Computed values

rock-salt CdS (input structure: Pmmn, No. 59) was studied in PBE+D3(BJ), where its density equals 6.019 g cm⁻³, its average nearest-neighbor distance equals 2.711 Å, its lattice parameter a equals 5.423 Å and its shortest distance between cadmium and a neighbouring atom equals 2.711 Å. Measurements on it find a = 5.464 Å (powder). Measurements on CdS (greenockite, P63mc) find a density of 4.8 g/cm³ (specific gravity of mineral).
GeSc₂Te₄ (Cccm) was studied in DFT (PBE), where its density equals 5.447 g cm⁻³, its average nearest-neighbor distance equals 2.912 Å, its lattice parameter a equals 8.408 Å, its cell parameter along the b axis equals 11.73 Å and its lattice parameter c equals 8.323 Å.
TaMoO₄ (P2₁/c) was studied in DFT (PBEsol), where its density equals 8.360 g cm⁻³, its average nearest-neighbor distance equals 1.988 Å, its lattice parameter a equals 5.597 Å, its cell parameter along the b axis equals 4.920 Å, its lattice parameter c equals 5.661 Å and its lattice parameter β (conventional cell) equals 119.7 deg.
Al₄GeO₈ (C2/m) was studied in DFT (PBEsol), where its density equals 3.953 g cm⁻³, its average nearest-neighbor distance equals 1.801 Å, its lattice parameter a equals 11.73 Å, its cell parameter along the b axis equals 2.925 Å, its lattice parameter c equals 9.162 Å and its lattice parameter β (conventional cell) equals 124.4 deg. In the lab, Al4GeO8 (phase not stated) shows a density of 3.63 g/cm³.
Pb4SSe3 (Pmm2) was studied in rev-vdW-DF2, where its density equals 7.951 g cm⁻³, its average nearest-neighbor distance equals 3.029 Å, its lattice parameter a equals 4.319 Å, its cell parameter along the b axis equals 12.27 Å, its lattice parameter c equals 4.325 Å and its mean distance between the lead site and the 3 closest atoms equals 3.038 Å.
CoNi2Sn6 (I4/mmm) was studied in DFT (PBE), where its density equals 8.002 g cm⁻³, its average nearest-neighbor distance equals 2.702 Å, its lattice parameter a equals 4.433 Å, its lattice parameter c equals 18.76 Å and its avg. 1NN shell distance (Sn site) equals 2.921 Å.
TaPtTe₄ (P2/m) was studied in PBE+D3(BJ), where its density equals 9.436 g cm⁻³, its average nearest-neighbor distance equals 2.736 Å, its lattice parameter a equals 5.821 Å, its cell parameter along the b axis equals 3.844 Å, its lattice parameter c equals 6.974 Å and its lattice parameter β (conventional cell) equals 91.13 deg.
CuAu-type CuInSe₂ was studied in r2SCAN meta-GGA, where its density equals 5.677 g cm⁻³, its average nearest-neighbor distance equals 2.474 Å, its lattice parameter a equals 4.126 Å, its lattice parameter c equals 5.777 Å and its shortest distance between copper and a neighbouring atom equals 2.425 Å. In the lab, CuInSe2 (chalcopyrite, I-42d) shows a density of 5.77 g/cm³.
wurtzite CdSe (P6₃mc) was studied in DFT (PBEsol), where its density equals 5.671 g cm⁻³, its average nearest-neighbor distance equals 2.629 Å, its lattice parameter a equals 4.296 Å, its lattice parameter c equals 7.012 Å and its mean distance between the cadmium site and the 4 closest atoms equals 2.630 Å. Measurements on CdSe (P63mc) find a density of 5.67 g/cm³ (hexagonal) and a = 6.05 Å.
Within rev-vdW-DF2, SiBiI (P3m1) is found to have a density of 6.657 g cm⁻³, an average nearest-neighbor distance of 2.874 Å, a lattice parameter a of 4.008 Å, a lattice parameter c of 6.524 Å and a mean distance between the bismuth site and the 3 closest atoms of 2.745 Å.
Within DFT (PBE), Ga₃AlSb₂As₂ (Cm) is found to have a density of 4.842 g cm⁻³, an average nearest-neighbor distance of 2.543 Å, a lattice parameter a of 14.06 Å, a cell parameter along the b axis of 4.245 Å, a lattice parameter c of 7.345 Å and a lattice parameter β (conventional cell) of 100.1 deg.
VZr₂CN₂ (P3m1) was studied in DFT (PBE), where its density equals 6.731 g cm⁻³, its average nearest-neighbor distance equals 2.207 Å, its lattice parameter a equals 3.197 Å, its lattice parameter c equals 7.620 Å and its mean distance between the vanadium site and the 6 closest atoms equals 2.173 Å.